Calculated properties

formula, space group, experimental value, theory, remark, result
CsKLa2O4, Pm, -, DFT-PBEsol, -, ion-clamped dielectric constant 3.99; frequency of the lowest-lying optic mode at the zone centre 48 cm-1; highest phonon frequency at Γ with the non-analytical term correction 475 cm-1; ε_ionic 16.1; mean polar phonon frequency 152 cm-1
NaPt2Al, I4/mmm, -, DFT-r2SCAN, -, E_form -0.6 eV per atom
Ba3CaTi4O12, Cm, -, DFT-r2SCAN, -, volumetric mass density 5.45 g/cm3; cohesive energy E_c 6.45 eV per atom
ThCuBiO, P4/nmm, -, DFT-r2SCAN, -, E_form -1.7 eV per atom
Rb3(SeO4)F, P-43m, -, DFT-HSE06, -, theoretical minimum direct band gap 6.02 eV
KNa2B3O6, C2/c, -, DFT-r2SCAN, -, ion-clamped dielectric constant 2.36; frequency of the lowest-lying optical mode 71 cm-1; highest phonon frequency at Γ with the non-analytical term correction 1565 cm-1; Pekar factor 1/ε_∞ − 1/ε_0 0.296
TiTaH3, Cmme, -, DFT-r2SCAN, -, volumetric mass density 9.04 g/cm3; E_hull (compound itself excluded from the hull) 86 meV per atom; cohesive energy E_c 4.25 eV per atom; DOS(E_F) 0.23 per eV per atom
LiCa2BC2, P4/mbm, -, DFT-r2SCAN, -, net spin moment 0.0 Bohr magnetons per atom
chalcopyrite CuAlS2, -, -, DFT-r2SCAN, -, E_form -1.0 eV per atom
NaBeF3, Cc, -, r2SCAN+rVV10, -, frequency of the lowest-lying optic mode at the zone centre 114 cm-1; highest phonon frequency at Γ with the non-analytical term correction 1066 cm-1
PbBiO2Br, I4mm, -, DFT-r2SCAN, -, volumetric mass density 8.44 g/cm3; E_hull (compound itself excluded from the hull) 14 meV per atom
NbS2ICl, P-1, -, r2SCAN+rVV10, -, atomic volume 25 Å³/atom
Na3Hg6Sn4F23, P1, -, DFT-r2SCAN, -, E_form -2.3 eV per atom
Pb2PaO4Cl, P4/mmm, -, DFT-HSE06, -, theoretical E_gap 3.4 eV
tetragonal double perovskite Sr2GaSbO6, -, -, "r2SCAN, with polar phonons by Feynman's polaron", -, electron large-polaron effective mass 0.400 m0
MoO3, P21, MoO3 (Pnma): volume 12.69 Å³/atom (diffraction), r2SCAN+rVV10, -, atomic volume 14 Å³/atom
AlB2-type CaB2, -, -, DFT-r2SCAN, -, E_form -0.2 eV per atom
ThRhP, P63/mmc, -, DFT-r2SCAN, -, E_form -1.4 eV per atom
Hf6IrAl2, P-62m, -, DFT-r2SCAN, -, atomic volume 20 Å³/atom
Cs2PdI6, I4/mmm, -, HSE06 with spin-orbit coupling, -, "E_inv (HSE06, negative for inverted bands) 1.23 eV; bandgap calculated using HSE06 with SOC 0.84 eV; HSE06 topological band gap 0.00 eV"
Ga4SiS4, Pa-3, -, r2SCAN+rVV10, -, frequency of the lowest-lying optic mode at the zone centre 69 cm-1; highest phonon frequency at Γ with the non-analytical term correction 395 cm-1; Pekar factor 1/ε_∞ − 1/ε_0 0.0430
CaTeCl6, R-3, -, r2SCAN+rVV10, -, volumetric mass density 2.94 g/cm3; E_hull (compound itself excluded from the hull) 55 meV per atom; cohesive energy E_c 3.07 eV per atom
TlSbSe2, R3m, -, r2SCAN with spin-orbit coupling, -, fraction of the CBM spin texture along a single axis (r2SCAN) 50 %; r2SCAN spin splitting at the conduction band minimum 128 meV; r²SCAN VB-edge uniaxial spin fraction 50 %; r²SCAN spin-splitting energy ΔE at the VBM 104 meV; r²SCAN conduction-band-edge Rashba constant 1.50 eV Å
AsPO4, P21, -, DFT-r2SCAN, without LO-TO splitting, ω_max(Γ) 1151 cm-1